{"compound": "Ni₂O₈V₂Zn", "space_group": "Cmce", "method": "PBEsol+SOC", "magnetic moment [μ_B/atom]": 0.3}
{"compound": "Ag₃Mg", "space_group": "I4/mmm", "method": "DFT (PBEsol)", "in-plane ρλ product [10⁻¹⁶ Ω m²]": 9.038, "product of resistivity and electron mean free path along the c direction [10⁻¹⁶ Ω m²]": 8.348}
{"compound": "AlCuPdRh", "space_group": "F4̄3m", "system": "P = 6 GPa", "method": "PET-MAD-S 1.6 (machine-learned potential)", "remark": "without LO-TO splitting", "maximum zone-center phonon frequency (no LO-TO splitting) [1/cm]": 301}
{"compound": "Ag₂Ca₄CoCuN₂", "space_group": "I4/mmm", "method": "DFT (PBEsol)", "K_0 [GPa]": 73}
{"compound": "MnPbY", "space_group": "P6₃/mmc", "method": "PBEsol+SOC", "D(E) averaged from about 0.2 eV below to about 0.2 eV above E_F [states/eV per atom]": 1.192, "maximum local spin moment [μ_B]": 3.551, "largest absolute orbital contribution to an atom's magnetic moment [μ_B]": 0.059}
{"compound": "elemental tantalum", "space_group": "Im3̄m", "system": "uniaxially strained by +2% along [001]", "method": "LAK", "mean atomic volume [Å^3/atom]": 19, "experimental value": "unstrained Ta (Im-3m): volume 18.06 Å³/atom (diffraction)"}
{"compound": "BPSi₂", "space_group": "I4̄2d", "system": "P = 8 GPa", "method": "M06-SX", "calculated E_g [eV]": 0.8}
{"compound": "germanium", "space_group": "R3̄m", "method": "r2SCAN meta-GGA", "unit-cell edge length a [angstrom]": 3.734, "unit-cell parameter c [angstrom]": 9.567, "theoretical density [g/cm^3]": 6.265, "avg. NN distance r_NN [angstrom]": 2.681, "Ge–neighbour distance averaged over the 3 closest atoms [angstrom]": 2.681, "experimental value": "Ge (diamond type, Fd-3m): density 5.35 g/cm³"}
{"compound": "ClCu₂I₃Zn", "space_group": "Cm", "method": "r2SCAN meta-GGA", "harmonic average of the effective mass of holes over crystal directions [m0]": 0.806, "highest Γ-point phonon frequency of the simulation cell [1/cm]": 236.3, "Cu₂ZnI₄–Cu₂ZnCl₄ mixing energy (P4̄2m endmembers as reference) [meV/atom]": 16.67}
{"compound": "BTe", "space_group": "Fmm2", "method": "AFQMC", "cohesive energy of the solid [eV atom⁻¹]": 4.054}
{"compound": "Bi₃Mn₆S₂Se", "space_group": "C2/m", "method": "optB88-vdW", "D(E) averaged from about 0.4 eV below to about 0.4 eV above E_F [states/eV per atom]": 0.610, "spin polarisation in the vicinity of the Fermi level [%]": -36.49, "maximum local spin moment [μ_B]": 3.927}
{"compound": "Cu₂YZr", "space_group": "Amm2", "method": "PET-MAD-S 1.6 (machine-learned potential)", "ΔH_f [eV atom⁻¹]": -0.2}
{"compound": "Al₃AsBP₃", "space_group": "Pmm2", "system": "-0.5% biaxial strain parallel to (001)", "method": "r2SCAN meta-GGA", "calculated lowest direct band-gap energy E_dir [eV]": 1.091}
{"compound": "Mo₃V₅", "space_group": "Pmm2", "method": "r2SCAN+SOC", "D(E) averaged from about 0.2 eV below to about 0.2 eV above E_F [states/eV per atom]": 1.048}
{"compound": "AlZn3", "space_group": "Pm-3m", "system": "on the lattice of AlPd3", "method": "r2SCAN meta-GGA", "remark": "without LO-TO splitting", "maximum zone-center phonon frequency (no LO-TO splitting) [1/cm]": 257}
{"compound": "LuCuO2", "space_group": "P63/mmc", "method": "DFT (PBEsol)", "effective mass of electrons [m0]": 0.65}
{"compound": "ordered Hg₀.₂₅Cd₀.₇₅S₀.₅Te₀.₅", "space_group": "P3m1", "method": "DFT (PBEsol)", "softest optical mode frequency at q = 0 (negative if unstable) [1/cm]": 18.95}
{"compound": "TaNbPd4", "space_group": "C2/m", "method": "rVV10", "remark": "doubtful: it includes the strain energy of another functional's geometry", "TaPd₂–NbPd₂ mixing energy (Immm endmembers as reference) [meV/atom]": 0.225}
{"compound": "Al₂Ga₂In₃Sb₇", "space_group": "R3m", "method": "r2SCAN meta-GGA", "theoretical density [g/cm^3]": 5.201, "avg. NN distance r_NN [angstrom]": 2.700, "unit-cell edge length a [angstrom]": 4.474, "unit-cell parameter c [angstrom]": 76.80, "mean Sb-site bond distance (CN = 4) [angstrom]": 2.742}
{"compound": "ordered In₀.₂₅Al₀.₅Ga₀.₂₅P", "space_group": "Pmm2", "method": "r2SCAN meta-GGA", "theoretical density [g/cm^3]": 3.475, "avg. NN distance r_NN [angstrom]": 2.388, "unit-cell edge length a [angstrom]": 3.938, "b lattice parameter [angstrom]": 7.903, "unit-cell parameter c [angstrom]": 5.564, "Ga–neighbour distance averaged over the 4 closest atoms [angstrom]": 2.375}
{"compound": "ordered Mg₀.₇₅Zn₀.₂₅O", "space_group": "Pm3̄m", "system": "uniaxially strained by -4.5% along [111]", "method": "G0W0+BSE", "n(589 nm) with excitonic effects": 1.805}
{"compound": "AlAs₃Ga₂", "space_group": "P3m1", "system": "P = 1 GPa", "method": "PET-MAD-S 1.6+D3(BJ) (machine-learned potential)", "mean atomic volume [Å^3/atom]": 22}
{"compound": "AlMoTi₃W", "space_group": "I4/mmm", "method": "BEEF-vdW", "D(E) averaged from about 0.4 eV below to about 0.4 eV above E_F [states/eV per atom]": 1.062, "Ti₃Mo₂Al–Ti₃W₂Al mixing energy (P4/mmm endmembers as reference) [meV/atom]": 2.142}
{"compound": "C₂MoV₂", "space_group": "R3̄m", "method": "RPA@r2SCAN", "ΔH_f [eV atom⁻¹]": -0.3}
{"compound": "MgMn2O3", "space_group": "Immm", "method": "r2SCAN+rVV10", "remark": "not the ground state", "magnetic moment [μ_B/atom]": 1.7}
{"compound": "ordered PtGeTe₀.₅S₀.₅", "space_group": "P2₁", "method": "DFT-LDA", "mean atomic volume [Å^3/atom]": 18}
{"compound": "B2NP", "space_group": "P-4m2", "system": "at 4 GPa", "method": "DFT (PBEsol)", "calculated E_g [eV]": 0.3}
{"compound": "Al₂RhRu₂Ti", "space_group": "Cmmm", "method": "AM05", "remark": "doubtful: it includes the strain energy of another functional's geometry", "ΔH_f [eV atom⁻¹]": -0.8}
{"compound": "P₂PtSi", "space_group": "P4̄m2", "method": "PET-OMat-S (machine-learned potential)", "remark": "without LO-TO splitting", "maximum zone-center phonon frequency (no LO-TO splitting) [1/cm]": 483}
{"compound": "zinc blende beryllium monosulfide", "space_group": "F4̄3m", "system": "-0.5% biaxial strain parallel to (111)", "method": "r2SCAN meta-GGA", "softest optical mode frequency at q = 0 (negative if unstable) [1/cm]": 558.6, "κ_l,avg (300 K) [W/m·K]": 158.2, "phonon thermal conductivity perpendicular to the c-axis at 300 K [W/m·K]": 156.8, "κ_ph ∥ c at 300 K [W/m·K]": 160.8, "orientation-averaged phonon thermal conductivity at 300 K for isotopically pure material [W/m·K]": 172.5}
{"compound": "Br₆Cs₂Th", "space_group": "P3̄m1", "method": "MGGAC", "remark": "doubtful", "harmonic average of the effective mass of holes over crystal directions [m0]": 1.703}
{"compound": "Ca2ScO3", "space_group": "Immm", "method": "MACE-MPA-0 (machine-learned potential)", "remark": "without LO-TO splitting", "maximum zone-center phonon frequency (no LO-TO splitting) [1/cm]": 335}